Compound  Symmetry  Case  measured  Theory  Volume [Å³ per atom]
Ga-jadeite (NaGaSi2O6)  -  -  volume 10.40 Å³/atom (145 K, diffraction)  r²SCAN+rVV10  10.3
CaSn2O3  #62  -  -  DFT-r2SCAN  17.6
RbEr2Cu3Se5  #63  -  volume 22.87 Å³/atom (diffraction)  r²SCAN+rVV10  22.4
BaAg2In2  Pnma  -  -  DFT-r2SCAN  26.8
Ti2AsTe2  #166  -  -  DFT-PBEsol  21.9
FeNi3Be2  #123  -  -  DFT-r2SCAN  9.5
TlAs  #12  -  -  r²SCAN+rVV10  27.2
Cu7PtP8N16  I-4  -  -  B3LYP  10.1
K3Mg2F7  #139  -  -  DFT-r2SCAN  13.8
Ag8Zn4Al  #12  ISPIN = 1  -  DFT-r2SCAN  16.0
PbSeO4  #14  -  volume 14.95 Å³/atom (diffraction)  r²SCAN+rVV10  14.8
LaTiBi3  Pbcm  -  -  r²SCAN+rVV10  28.7
CdAlBO4  #82  -  -  r²SCAN+rVV10  11.2
Mg8GaSn7As16  #82  -  -  HSEsol  26.7
TcAl6  #63  -  -  DFT-r2SCAN  15.9
Ba3Al2Ge3  #63  -  -  DFT-PBEsol  27.6